Ni2VSb in Fm-3m, #225, on the lattice of Ni2MnSb | GGA-PBE | highest spin moment of any atom 1.430 μB
WMoO6 in P4mm, #99, +1.5% biaxial strain in the (001) plane | GGA-PBE (remark: without LO-TO splitting) | top zone-centre optical mode 933 cm-1
Au5CuSn2 in Pmm2, #25 | PET-OMat-S (machine-learned potential) (remark: doubtful: it relaxed to a cell whose proportions differ from the given one's by over 8%) | formation energy -0.06 eV per atom
YNbO4 in Cmmm, #65 | PET-OMat-S (machine-learned potential) (remark: without LO-TO splitting) | top zone-centre optical mode 757 cm-1; vs measured: YNbO4 (M fergusonite (monoclinic), C2/c): highest zone-centre phonon = 815 cm⁻¹ (powder, Raman-active modes only, Raman spectroscopy)
Zn4S2SeTe in P3m1, #156 | Stillinger-Weber (force field) | C44 28.38 GPa
PbSiBr6 in C2, #5 | revPBE+D3(BJ) (remark: doubtful) | CBM effective mass 1.66 mₑ
α-NaS in P-62m, -3% uniaxial strain along [1-100] | PBE+D3 | computed minimum direct energy gap 1.551 eV
Li2TaAsO6 in R3, +2.4% biaxial strain in the (0001) plane | GLLB-SC | hole effective mass (harmonic mean over directions) 3.644 mₑ
Au3Cu5Sn8 in Pm, +2% uniaxial strain along [001] | WC | DOS within ~0.4 eV of EF 0.326 states/eV per atom
ScIn2AlN4 in P4mm, +0.8% uniaxial strain along [110] | PET-OMAD-S (machine-learned potential) | energy difference ΔE with respect to the unstrained lattice 0.561 meV atom⁻¹ | uniaxial stress (tension positive) 1.905 GPa
NaNbO3 in Amm2, #38 | r²SCAN | D_calc 4.374 g/cc | avg. NN distance rNN 2.004 Å | length of lattice vector a 3.911 Å | lattice constant b 5.603 Å | lattice constant c 5.678 Å | average distance from the Na site to its 12 nearest neighbors 2.817 Å; vs measured: NaNbO3 (orthorhombic, Pbcm): density = 4.55 g/cm³
W3ReS6Se2 in P3m1, #156 | DFT-LDA | magnetic moment per atom 0.00 μB/atom
TaW2TiSe8 in Pmm2, #25 | PET-OMat-S (machine-learned potential) (remark: doubtful: it includes the strain energy of another functional's geometry) | formation energy -0.68 eV per atom
NbMoCSi in P3m1 | MACE-MPA-0 (machine-learned potential) (remark: without LO-TO splitting) | top zone-centre optical mode 445 cm-1
InN in F-43m, #216, +1% biaxial strain in the (111) plane | GFN1-xTB (tight binding) | volume 17.6 Å³ per atom; vs measured: unstrained InN (P63mc): volume = 15.39 Å³/atom (diffraction)
In3PSb2 in P3m1, #156 | GGA-PBEsol | volume 31.4 Å³ per atom
W2NbC3 in P-3m1, #164, on the lattice of Ta2NbC3 | r2SCAN+D3(BJ) | D(EF) 0.433 states/eV per atom
Co2Ni3Si10 in C2/m, #12 | DFT-LDA (remark: doubtful: it includes the strain energy of another functional's geometry) | formation energy -0.54 eV per atom
TiNbN2 in P4/mmm, #123 | GGA-PBEsol | volume 10.0 Å³ per atom
In2AlN3 in I-4m2, #119 | HSE | computed minimum direct energy gap 1.429 eV
cubic AlN in F-43m, #216, +1% uniaxial strain along [001] | RPBE | energy difference ΔE with respect to the unstrained lattice 0.630 meV atom⁻¹ | uniaxial stress (tension positive) 1.898 GPa
Sr3Hf2ZrO9 in P4/mmm, +3% biaxial strain in the (001) plane | GGA-PBEsol | energy difference ΔE with respect to the unstrained lattice 28.11 meV atom⁻¹ | mean in-plane normal stress in the tension-positive convention 10.38 GPa
Fe2SeTe in P-3m1, #164 | PW91 | magnetic moment per atom 1.37 μB/atom
Y3Sc2InN6 in P3m1, #156, +1% biaxial strain in the (0001) plane | GGA-PBE | CBM effective mass 0.33 mₑ
HfNbO4 in P21212, on the lattice of HfTiO4 | r²SCAN | avg. NN distance rNN 1.960 Å | average distance from the Nb site to its 6 nearest neighbors 2.026 Å
CSi7 in Cm, #8, +0.75% biaxial strain in the (001) plane | GGA-PBEsol | length of lattice vector a 12.23 Å | lattice constant b 3.655 Å | lattice constant c 6.314 Å | D_calc 2.497 g/cc | avg. NN distance rNN 2.135 Å | minimum distance from C to its nearest neighbors 1.917 Å
tetragonal PdO in P42/mmc, #131 | GGA-PBEsol | volume 12.3 Å³ per atom; vs measured: volume = 12.23 Å³/atom (diffraction)
Ag in Im-3m, #229 | PBE+D2 (remark: doubtful) | DOS within ~0.2 eV of EF 0.288 states/eV per atom
PtNiSi2 in Pmn21, #31, at 9 GPa | GGA-PBEsol | d_max from Si to its first coordination shell 2.680 Å | volumetric strain -4.279 %
ST12 Ge, +1.2% uniaxial strain along [110] | Tersoff (force field) | lowest zone-center optical phonon frequency (negative if imaginary) 53.43 cm-1
Zr5C2As3 in R-3m | GGA-PBEsol | volume 16.7 Å³ per atom
GaAl3N4 in Cm, #8, -2.25% biaxial strain in the (001) plane | GGA-PBEsol (remark: doubtful) | energy difference ΔE with respect to the unstrained lattice 13.67 meV atom⁻¹